Calculated properties

| compound | space group | case | expt. | method | result |
|---|---|---|---|---|---|
| B2 TiPt | Pm-3m | - | - | WC | D(E) averaged from about 0.2 eV below to about 0.2 eV above E$_F$ 1.350 states/eV per atom; average band velocity magnitude at E$_F$ 4.095 10⁵ m/s |
| rhombohedral ordered InP$_{0.4}$As$_{0.6}$ | R3m | - | - | GFN1-xTB (tight binding) | G$_{Hill}$ 17.70 GPa; modulus of elasticity (Hill average) 48.24 GPa |
| hexagonal Laves phase ScFe$_2$ | - | - | net moment 0.967 μB/atom (at 4.2 K, by magnetometry) | PBE | magnetic moment per atom 0.84 Bohr magnetons per atom |
| Ca2LaCP | P4mm | - | - | PET-OMAD-S (machine-learned potential) | elastic stiffness constant C$_{44}$ 20.82 GPa; ν$_{VRH}$ 0.313; longitudinal acoustic velocity (polycrystalline average) 4.547 km/s; aggregate shear-wave velocity V$_S$ 2.372 km/s; elastic-constant Debye temperature T$_D$ 272.0 K |
| tetragonal MgPbO$_2$ | P4mm | on the lattice of MgSnO2 | - | rev-vdW-DF2 | conduction-band effective mass 0.37 m₀ |
| trigonal HfSiO$_4$ | P$\bar{3}$m1 | at 0.5 GPa | HfSiO4 (I41/amd) at ambient pressure: volume 10.73 Å³/atom (diffraction) | PBEsol | mean atomic volume 22.2 Å³/atom |
| trigonal LiAg | P3m1 | - | - | LDA | calculated E$_{gap}$ 0.00 eV |
| perovskite-type RbNbO$_3$ | Amm2 | - | - | MACE-MPA-0 (machine-learned potential) | ΔH$_f$ -2.53 eV atom⁻¹ |